When LaNiAgSi₂ [P4/nmm, tetragonal] is calculated with PBEsol, the lowest optical phonon at the zone centre (negative if imaginary) is 95.01 cm⁻¹. When a Zr atom occupying a Zn lattice site in InGaZnO₄ [R3m, rhombohedral] (1 of 7 replaced) is calculated with PBEsol (remark: doubtful), the substitution energy is -2.83 eV. When the Zr₂VFe₃ (10-10) surface [P6₃/mmc, hexagonal] (film 13.0 angstroms in thickness) is calculated with WC (remark: doubtful), the density of states within about 0.2 eV of the Fermi level is 1.166 states/eV per atom, the spin polarisation near the Fermi level is -4.90 % and the largest spin moment on one atom is 2.444 μB. We ran HSE06 on Au₅In₂ [C2/c, monoclinic] and found that its computed band gap is 0.00 eV. When the ordered Cd₀.₆Zn₀.₄S₀.₄Se₀.₆ (11-20) surface [R3m, rhombohedral] (film 4.1 angstroms in thickness) is calculated with HSEsol (remark: doubtful: it includes the strain energy of another functional's geometry), the surface energy is 0.30 J/m2. When Sb substituting for Cr in CrN [I4/mmm] (1 in 16) is calculated with r2SCAN+rVV10, the density of states within about 0.4 eV of the Fermi level is 0.194 states/eV per atom, the spin polarisation near the Fermi level is -10.54 %, the net spin moment of the cell is 2.456 μB and the largest spin moment on one atom is 2.590 μB. When the (10-11) surface of Mo3N2 [R-3m] (9.8 Å film) is calculated with mBEEF, the work function is 4.44 eV. We ran MS-B86bl on Pt₃Pd₁₃ [Amm2, orthorhombic] and found that its density of states within about 0.4 eV of the Fermi level is 1.633 states/eV per atom. We ran HSE06 on the Hf₂CN₄ (10-11) surface [P-3m1, trigonal] (film 11.3 angstroms in thickness) and found that its mean distance to the nearest neighbour is 1.708 Å, its distance between the film's outermost nuclei is 10.11 Å and its shortest distance between two atoms is 1.218 Å. When Cu2Ag7 [P-31m] is calculated with r2SCAN+D4 (remark: doubtful: it includes the strain energy of another functional's geometry), the formation energy is 0.08 eV/atom. We ran bond-order (force field) on ZnTe [P4₂/mnm, tetragonal] and found that its volume is 29.5 Å³/atom. Measurements on ZnTe (F-43m) find a volume of 28.08 Å³/atom (diffraction). We ran HSE06 on CuBiO₂ [C2/m, monoclinic] and found that its lattice constant a is 11.54 Å, its lattice constant b is 3.587 Å, its lattice constant c is 6.920 Å, its density is 7.156 g/cm³, its mean distance to the nearest neighbour is 1.893 Å and its β of the conventional cell is 99.45 °. When a Ti atom occupying a Zr lattice site (13-fold site) in Zr₅Ru [C2/m, monoclinic] (1 of 30 replaced) is calculated with PBEsol, the density of states within about 0.4 eV of the Fermi level is 1.159 states/eV per atom. We ran PBEsol on MgCd₂SSe₂ [Cmc2₁, orthorhombic] and found that its hole mass (harmonic mean over directions) is 0.381 m_e, its shear modulus (Hill average) is 15.54 GPa, its Young's modulus (Hill average) is 42.49 GPa, its Poisson's ratio (Hill average) is 0.367 and its longitudinal speed of sound in a polycrystal is 3.991 km/s. When AuCu₅ [P-62m, hexagonal] is calculated with HSEsol, the density of states within about 0.4 eV of the Fermi level is 0.245 states/eV per atom. We ran r2SCAN+D3(BJ)-ATM on the Pt₂Pd (110) surface [I4/mmm, tetragonal] (film 9.8 angstroms in thickness) and found that its computed band gap is 0.00 eV. We ran HSE06 on the Au₂In (101) surface [I4/mcm, tetragonal] (film 9.1 angstroms in thickness) and found that its computed band gap is 0.00 eV. When P₂Te₃ [C2/m, monoclinic] is calculated with r2SCAN+D3(BJ), the computed band gap is 0.00 eV. When the Hf₄C₂AsTe (11-20) surface [P-6m2, hexagonal] (film 3.4 angstroms in thickness) is calculated with SevenNet-l3i5 (machine-learned potential), the surface energy is 1.19 J/m2. We ran HSE06+D3 on a two-dimensional (2D) nanosheet of ordered MoS₁.₅Te₀.₅ [C2/m, monoclinic] (N = 3 layers) and found that its computed band gap is 1.25 eV. When the BeHg₂Te₃ (100) surface [Cmc2₁, orthorhombic] (film 19.6 angstroms in thickness) is calculated with LDA, the electron affinity is 4.38 eV. We ran PBEsol on CuGaSeTe [I2₁2₁2₁, orthorhombic] and found that its formation energy is -0.34 eV/atom. When BaVS₃ [C222₁, orthorhombic] is calculated with PBEsol, the computed band gap is 0.00 eV. We ran PBEsol on the CaLaAsSe (11-20) surface [R3m, rhombohedral] (film 12.8 angstroms in thickness) and found that its computed band gap is 0.56 eV.